Computed values

tetragonal ZrSiO4 (zirconium silicate) [P4/mmm] was studied in rigid-ion Morse (force field), where its cell volume per atom equals 9.8 Å³/atom. As measured, ZrSiO4 (I41/amd) has a volume of 10.95 Å³/atom (diffraction).